First-principles data

CaZn2Sb2 (space group #164); r2SCAN meta-GGA; unit-cell parameter a 4.444 Å; lattice parameter c 7.470 Å; density 5.385 g cm⁻³; mean nearest-neighbor separation 2.794 Å; shortest interatomic contact 2.689 Å [observed: a = 4.441 Å]
Li8NbO6 (space group R-3); r2SCAN meta-GGA; unit-cell parameter a 5.400 Å; lattice parameter c 15.31 Å
Ba4O3 (space group #166), Sr_Ba (3-fold site), 1/16 substitution; r2SCAN meta-GGA; unit-cell parameter a 3.935 Å; lattice parameter c 40.61 Å; average of the 3 shortest interatomic distances from the doping site 2.491 Å; relative change in mean atomic volume -1.100 %
1T-PtS2 (space group P-3m1), Pd substituting for Pt, 16.7% Pd; r2SCAN+D3(BJ); unit-cell parameter a 3.548 Å; lattice parameter c 5.099 Å; average of the 6 shortest interatomic distances from the doping site 2.391 Å; relative change in mean atomic volume -0.036 %
K2BaBiH (space group #10), Rb_Ba, 1/6 substitution; r2SCAN meta-GGA; unit-cell parameter a 5.306 Å; unit-cell parameter b 5.311 Å; lattice parameter c 5.803 Å; average of the 2 shortest interatomic distances from the doping site 3.125 Å; relative change in mean atomic volume 0.833 %
LaY2Ni9 (space group #12), Co_Ni (site 3 of 3), 1/27 substitution; r2SCAN meta-GGA; unit-cell parameter a 8.629 Å; unit-cell parameter b 4.991 Å; lattice parameter c 8.557 Å
FeGaAl (space group I4mm); r2SCAN meta-GGA; unit-cell parameter a 3.014 Å; lattice parameter c 8.263 Å
Co3PdNi (space group Cmcm); DFT (PBEsol); unit-cell parameter a 2.535 Å; unit-cell parameter b 22.32 Å; lattice parameter c 4.029 Å; density 9.960 g cm⁻³; mean nearest-neighbor separation 2.451 Å; shortest interatomic contact 2.426 Å
HfZrTi2N4 (space group #166), O_N (next to 3 Hf and 3 Ti), dopant: O, 6.25%; r2SCAN meta-GGA; unit-cell parameter a 3.128 Å; lattice parameter c 30.38 Å; average of the 6 shortest interatomic distances from the doping site 2.290 Å; relative change in mean atomic volume 0.246 %
Hf3NbMo2N6 (space group R3), W substituting for Hf (site 3 of 3), 1 in 12; r2SCAN meta-GGA; unit-cell parameter a 5.137 Å; lattice parameter c 17.34 Å; average of the 6 shortest interatomic distances from the doping site 2.211 Å; relative change in mean atomic volume -0.763 %
Nb2W2Se5Te3 (space group #1); r2SCAN+D3(BJ); unit-cell parameter a 3.462 Å; unit-cell parameter b 6.004 Å; lattice parameter c 13.77 Å
Nb2Pd9Bi (space group #123), Sc_Nb, 1/4 substitution; r2SCAN meta-GGA; unit-cell parameter a 3.987 Å; lattice parameter c 12.12 Å; average of the 12 shortest interatomic distances from the doping site 2.803 Å; relative change in mean atomic volume -0.096 %